trigonal Al3Ca3O14SbSn2 in P321, no. 150 | optB88-vdW (remark: doubtful: it includes the strain energy of another functional's geometry) | E_f: -2.58 eV/atom
tetragonal FePb4 in P4/mcc, no. 124 | DFT-PBEsol | net magnetic moment μ: 0.36 Bohr magnetons per atom
orthorhombic Hf4N in Cmce, no. 64, under an applied pressure of 10 GPa | AM05 | calculated band gap: 0.00 eV
tetragonal CdNi3 in I4/mmm, no. 139 | r2SCAN+SOC | net magnetic moment μ: 0.37 Bohr magnetons per atom
BaCoO2 in Cmme, +0.75% biaxial strain in the (010) plane | rigid-ion Morse (force field) | V/N: 15.4 Å3/atom; vs experimental value: unstrained BaCoO2 (P3121): volume 16.62 Å³/atom (diffraction)
monoclinic C2H4N2NiSe4 in P21/c, no. 14 | N12 | average electron effective mass: 2.70 m0
CdP2Si chalcopyrite | DFT (r2SCAN) | V/N: 21.2 Å3/atom
PbHfSe3 in Amm2 | CAM-B3LYP | calculated min. direct gap: 4.253 eV
rhombohedral Ag2HfO6W in R3, no. 146 | hybrid DFT (HSE06) | calculated band gap: 3.63 eV
rhombohedral ordered Zr0.25Ti0.75S2 in R-3m, no. 166 | r2SCAN+D3(BJ) | density: 3.296 g/cm³ | average nearest-neighbor distance: 2.438 Å | lattice parameter along the a axis: 6.957 Å | c: 17.72 Å | average of the 3 shortest interatomic distances from the S site: 2.455 Å
trigonal H6NiPdRb2 in P-3m1, no. 164 | DFT (r2SCAN) | stiffness matrix element C33: 155.9 GPa | stiffness matrix element C44: 5.57 GPa | Poisson's ratio from the Hill-averaged bulk and shear moduli: 0.292 | longitudinal wave velocity of the polycrystalline aggregate: 3.504 km s⁻¹ | transverse acoustic velocity vT in polycrystalline form: 1.899 km s⁻¹ | θD^el: 255.8 K
wurtzite-stannite Cu2MgS4Si, +1% biaxial strain parallel to (001) | DFT (r2SCAN) | average electron effective mass: 0.28 m0